{"compound": "Y4As3Bi", "space_group": "Cmmm, orthorhombic", "method": "DFT (PBEsol)", "density of states within about 0.2 eV of the Fermi level [states/eV per atom]": 0.128}
{"compound": "La2AgAs2O", "space_group": "C2/m, monoclinic", "system": "+1.6% strain along [001], no Poisson relaxation", "method": "DFT (PBEsol)", "energy relative to the unstrained cell [meV/atom]": 1.595, "uniaxial stress, positive in tension [GPa]": 1.558}
{"compound": "Cr11Si5", "space_group": "Pm-3m, cubic", "method": "r2SCAN meta-GGA", "remark": "doubtful", "elastic constant C44 [GPa]": 78.94, "largest spin moment on one atom [μB]": 1.899, "Poisson's ratio (Hill average)": 0.294, "longitudinal speed of sound in a polycrystal [km/s]": 6.124, "transverse speed of sound in a polycrystal [km/s]": 3.310, "elastic Debye temperature [K]": 481.1}
{"compound": "RbYbBr3", "space_group": "Pm-3m, cubic", "method": "r2SCAN meta-GGA", "remark": "4f levels left out", "calculated band gap [eV]": 4.85}
{"compound": "Cd3ZnO4", "space_group": "Cmmm, orthorhombic", "method": "DFT (PBEsol)", "formation energy [eV per atom]": -1.11}
{"compound": "α-MoO3", "method": "HSE06 hybrid DFT", "calculated band gap [eV]": 3.21, "lab value": "band gap 3.03 eV (orthorhombic, powder, UV-vis diffuse reflectance)"}
{"compound": "Bi2Te3O10", "space_group": "C2/c", "system": "-2.25% biaxial strain in the (001) plane", "method": "DFT (PBEsol)", "electron effective mass [electron masses]": 2.42}
{"compound": "BeCdSnO4", "space_group": "I-4, tetragonal", "method": "PBE0", "calculated band gap [eV]": 3.96}
{"compound": "Ac2HfN2S2", "space_group": "I4/mmm", "method": "SevenNet-l3i5+D3(BJ) (machine-learned potential)", "elastic constant C44 [GPa]": 39.26, "Poisson's ratio (Hill average)": 0.291, "longitudinal speed of sound in a polycrystal [km/s]": 5.044, "transverse speed of sound in a polycrystal [km/s]": 2.738, "elastic Debye temperature [K]": 339.2}
{"compound": "ZnPb4Se4Te", "space_group": "I4mm, tetragonal", "method": "PET-OMat-S (machine-learned potential)", "formation energy [eV per atom]": -0.45}
{"compound": "MnRu2Ga", "space_group": "R-3m, rhombohedral", "system": "ε_biax = +1.5% in the (10-10) plane", "method": "DFT (PBEsol)", "density of states within about 0.4 eV of the Fermi level [states/eV per atom]": 0.497, "largest spin moment on one atom [μB]": 2.571, "energy relative to the unstrained cell [meV/atom]": 8.550, "mean in-plane stress, positive in tension [GPa]": 6.845}
{"compound": "Cs2Sr2PAs", "space_group": "P4mm", "method": "HSE06 hybrid DFT", "calculated band gap [eV]": 1.73}
{"compound": "Sn7Si5", "space_group": "Pm", "method": "GFN1-xTB (tight binding)", "volume [Å³ per atom]": 27.8}
{"compound": "EuNi5AsP2", "space_group": "Cmcm, orthorhombic", "method": "PBE+U", "formation energy [eV per atom]": -0.68}
{"compound": "ScPtCuIn", "space_group": "F-43m, cubic", "method": "DFT (PBEsol)", "volume [Å³ per atom]": 16.6}
{"compound": "Ca4Sb2S", "space_group": "I-42d", "system": "+0.5% biaxial strain in the (001) plane", "method": "HSE06 hybrid DFT", "calculated band gap [eV]": 1.77}
{"compound": "YZn2Ga", "space_group": "Cmcm, orthorhombic", "method": "DFT-LDA", "density of states within about 0.2 eV of the Fermi level [states/eV per atom]": 0.305}
{"compound": "MgHfO3", "space_group": "P4mm, tetragonal", "method": "rev-vdW-DF2", "remark": "doubtful", "hole mass (harmonic mean over directions) [m_e]": 1.742}
{"compound": "Ti5Fe4Rh", "space_group": "P4/mmm, tetragonal", "method": "r2SCAN meta-GGA", "remark": "doubtful", "elastic constant C13 [GPa]": 2.13, "elastic constant C33 [GPa]": 178.2, "elastic constant C44 [GPa]": 56.41, "largest spin moment on one atom [μB]": 1.698, "Poisson's ratio (Hill average)": 0.088, "longitudinal speed of sound in a polycrystal [km/s]": 4.742}
{"compound": "Ti4C3Bi", "space_group": "R-3m, rhombohedral", "method": "PET-OMAD-S (machine-learned potential)", "remark": "without LO-TO splitting", "highest zone-center phonon [cm⁻¹]": 654}
{"compound": "Nb8Ag", "space_group": "I4/mmm, tetragonal", "method": "r2SCAN meta-GGA", "density of states within about 0.2 eV of the Fermi level [states/eV per atom]": 0.948, "shear modulus (Hill average) [GPa]": 37.64, "Young's modulus (Hill average) [GPa]": 105.2, "elastic constant C11 [GPa]": 211.4, "elastic constant C12 [GPa]": 167.1, "elastic constant C13 [GPa]": 131.8}
{"compound": "Li3VS3Te", "space_group": "R3m, rhombohedral", "method": "r2SCAN meta-GGA", "lowest optical phonon at the zone centre (negative if imaginary) [cm⁻¹]": 55.99}
{"compound": "NaCl-type NpP", "method": "HSE06 hybrid DFT", "calculated band gap [eV]": 0.00}
{"compound": "Mg2TiPb", "space_group": "P4/mmm, tetragonal", "method": "MACE-MPA-0 (machine-learned potential)", "volume [Å³ per atom]": 20.9}